DFT results

Mg4Ti5MoO16 (P1); HSE06; computed direct band gap 2.21 eV
CdBe4Te5 (I-4); HSE06; computed direct band gap 3.32 eV
rock-salt barium sulfide; HSE06; computed direct band gap 3.28 eV; computed band gap in the presence of spin-orbit coupling 3.09 eV [lab value: smallest direct gap 3.94 eV (NaCl type, single crystal, 2 K, direct gap at X point), band gap 3.78 eV]
CsSmGeS4 (P212121); HSE06 (remark: 4f levels left out); computed direct band gap 3.59 eV
uranyl divanadate (P21/c); HSE06; computed direct band gap 4.27 eV
Cu2B2SeS3 (C2); r²SCAN; computed direct band gap 1.80 eV
Tl3VSe4 (I-43m); r²SCAN; computed direct band gap 1.82 eV
Bi2GeTe4 (R3m); HSE06; computed direct band gap 0.57 eV; computed band gap in the presence of spin-orbit coupling 0.00 eV [lab value: Bi2GeTe4 (alloy, R-3m): band gap 0.18 eV (10 K, photon-energy-dependent ARPES)]
Ba2TmBiO6 (R-3); HSE06 (remark: 4f levels left out); computed direct band gap 3.66 eV; computed band gap in the presence of spin-orbit coupling 3.64 eV
Cs2YbCl4 (I4/mmm); HSE06; computed direct band gap 2.83 eV
SrO2 (Pnma); HSE06; computed direct band gap 4.60 eV
LiMgNbO4 (P4322); HSE06; computed direct band gap 5.50 eV; computed band gap in the presence of spin-orbit coupling 5.46 eV
K3Ge(OH)S3·H2O (P-1); HSE06; computed direct band gap 4.50 eV; computed band gap in the presence of spin-orbit coupling 4.39 eV [lab value: band gap 3.7 eV (triclinic)]
RbTi3NbO9 (Pmn21); HSE06; computed direct band gap 4.37 eV; computed band gap in the presence of spin-orbit coupling 4.09 eV
Na4HgO3 (C2/c); HSE06; computed direct band gap 2.66 eV; computed band gap in the presence of spin-orbit coupling 2.66 eV; ρ 4.40 g cm⁻³; decomposition energy (negative if stable) 39 meV per atom
wurtzite InN (P63mc); HSE06; computed direct band gap 0.67 eV [lab value: band gap 0.7 eV (300 K, direct)]
HgIn4P4S (R3m); HSE06; computed direct band gap 1.13 eV; computed band gap in the presence of spin-orbit coupling 1.08 eV; ρ 5.26 g cm⁻³; decomposition energy (negative if stable) 6 meV per atom
LaHf3N5 (Cmcm); HSE06; computed direct band gap 1.21 eV; computed band gap in the presence of spin-orbit coupling 0.96 eV
Tl2BeSiTe4 (I-42m); HSE06; computed direct band gap 0.91 eV; computed band gap in the presence of spin-orbit coupling 0.60 eV
La2NiO4 (I4/mmm); r²SCAN; computed direct band gap 1.47 eV
Cu2CdGeSe4 (Pmn21); HSE06; computed direct band gap 0.94 eV [lab value: band gap 1.2 eV (wurtz-stannite, 300 K, direct)]
Ra5Si2N6 (P212121); r²SCAN; computed direct band gap 1.30 eV
Sb3O4F (P21/c); HSE06; computed direct band gap 3.32 eV
Fe4Ti2O9 (Cc); HSE06; computed direct band gap 1.14 eV
La11In8Ga12VO48 (C2); r2SCANh; computed direct band gap 3.09 eV; ρ 6.37 g cm⁻³; decomposition energy (negative if stable) 21 meV per atom
Th3AsN3 (R-3); HSE06; computed direct band gap 1.09 eV; computed band gap in the presence of spin-orbit coupling 1.00 eV
PbZrO4 (P2/c); HSE06; computed direct band gap 3.48 eV; computed band gap in the presence of spin-orbit coupling 3.34 eV
sodalite-type tetracalcium trialuminate; HSE06; computed direct band gap 5.58 eV; ρ 2.59 g cm⁻³; decomposition energy (negative if stable) 19 meV per atom [lab value: density 2.5 g/cm³ (sodalite type, single crystal, directly measured density)]
wolframite-type manganese molybdate; r2SCAN+U; computed direct band gap 1.92 eV
Sr4FeRh2O9 (P321); HSE06; computed direct band gap 1.69 eV
LaSb3Se6 (P21/m); HSE06; computed direct band gap 1.03 eV; ρ 5.74 g cm⁻³; decomposition energy (negative if stable) 54 meV per atom
barium digermanate (Cmce); r²SCAN; computed direct band gap 2.77 eV